Calculated properties

PBE predicts that the (110) surface of α-SnS (5.7 Å film) has a mean nearest-neighbour (NN) spacing of 2.518 Å, a slab thickness d between the centres of the outermost atoms of 4.484 Å and a separation of the closest pair of atoms of 2.403 Å.

LDA gives the (110) surface of zinc blende GaAs (space group F-43m) (8.1 Å film) a surface energy γ of 0.80 J/m^2. Experimentally, it has a surface energy of 0.76 J/m² (single crystal, (110) face, double cantilever beam).

r2SCAN gives the (101) surface of tetragonal Cu3Ba2YO6 (7.4 Å film) a calculated band gap of 0.00 eV. Experimentally, bulk Cu3Ba2YO6 (P4/mmm) has an optical gap of 1.5 eV (single crystal, 300 K, approximate absorption edge, reflectance-derived optical conductivity).

LDA gives ZrTe5 (space group Cmcm) a calculated band gap of 0.00 eV. Experiment gives it a band gap of 0.01 eV (orthorhombic Cmcm, single crystal, 2 K, magneto-optical transmission).

PBE gives ordered Zr0.5Ti0.5N (space group C2/m) an a-axis lattice constant of 10.40 Å, a unit cell dimension b of 3.138 Å, a unit cell dimension c of 5.451 Å and a conventional unit cell angle β of 99.98 °.

r2SCAN predicts that the (11-20) surface of NbZrHfN3 (space group P3m1) (9.5 Å film) has a mean nearest-neighbour (NN) spacing of 2.132 Å, a slab thickness d between the centres of the outermost atoms of 7.972 Å and a separation of the closest pair of atoms of 2.001 Å.

r2SCAN gives a germanium-for-aluminum substitution (site 2 of 2) in AlLaO3 (space group Cmcm) (1 in 6) an a-axis lattice constant of 12.32 Å, a unit cell dimension b of 7.038 Å, a unit cell dimension c of 10.28 Å, a mean dopant-site bond length (CN = 4) of 1.883 Å and a relative change in mean atomic volume of 0.561 %.

PBEsol predicts that W3Nb (space group Cmmm) (remark: without LO-TO splitting) has a highest optical phonon frequency at Γ of 232 cm^-1.

PBE gives Fe substituting for Co in B20 CoSi (space group P213) (25% Fe) a total spin moment per cell of 0.976 Bohr magnetons and a largest local spin magnetic moment μ_spin of 0.418 Bohr magnetons.

optB88-vdW predicts that WZrO4 (space group Pc) (remark: doubtful: it includes the strain energy of another functional's geometry) has a ΔH_mix relative to ZrO2 (P21/c) and WO2 (P21/c) of 55.32 meV per atom.

PBE gives a neutral H interstitial in Ca3ZnCu2O6 (space group P2/m) (24-atom cell) a largest host-atom relaxation distance of 0.847 Å.

PBEsol gives SrSnMoO6 (space group P312) an E_f of -2.18 eV atom⁻¹.